## Mn4Fe2B (space group Fd-3m, #227)
GGA-PBE results
magnetic moment: 0.75 μ_B/atom

## Ni3Sn4 (space group C2/m, #12), +1.6% biaxial strain in the (010) plane, other dimensions held
GGA-PBEsol results
average nearest-neighbor distance: 2.592 Å
shortest center-to-vertex distance in the Ni coordination polyhedron: 2.547 Å
distance from Ni to its farthest first-shell neighbor: 2.779 Å

## orthorhombic tridymite (SiO2) (space group C222_1, #20), +2% uniaxial strain along [010], other dimensions held
GGA-PBE results
remark: doubtful
hole eff. mass (directional harmonic avg.): 2.622 m0

## wurtzite ZnTe
GGA-PBEsol results
V/N: 28.0 A^3/atom
lab value: volume = 27.59 Å³/atom (diffraction)

## w-AlN, -1.5% biaxial strain in the (0001) plane, other dimensions held
DFT-LDA results
remark: without LO-TO splitting
top zone-centre optical mode: 756 cm-1
lab value: AlN (F-43m): highest zone-centre phonon = 646 cm⁻¹ (film, infrared spectroscopic ellipsometry)

## Pt2InP (space group Pmn2_1, #31)
GGA-PBEsol results
ρ: 13.23 g/cc
average nearest-neighbor distance: 2.460 Å
a: 3.494 Å
unit cell dimension b: 6.459 Å
cell parameter along the c axis: 5.960 Å
average nearest-neighbor distance at the 6-coordinate P site: 2.493 Å

## AuNiSn2 (space group P-6m2, #187)
AM05 results
V/N: 19.5 A^3/atom

## GeSn3O8 (space group P312, #149)
PET-OMAD-S+D3(BJ) (machine-learned potential) results
V/N: 21.4 A^3/atom

## β-Si3N4, -2.4% biaxial strain in the (0001) plane
GGA-PBEsol results
E_strain: 20.97 meV per atom
avg. in-plane stress (+ = tension): -13.63 GPa

## SrPtSb (space group P-6m2, #187), +1.5% biaxial strain in the (0001) plane
r²SCAN results
remark: without LO-TO splitting
top zone-centre optical mode: 170 cm-1

## EuSiCO (space group P3m1, #156)
DFT-LDA results
V/N: 15.4 A^3/atom

## AuAlO2 (space group P3m1, #156)
LDA+U results
remark: doubtful
density of states within about 0.2 eV of the Fermi energy: 0.522 states/eV per atom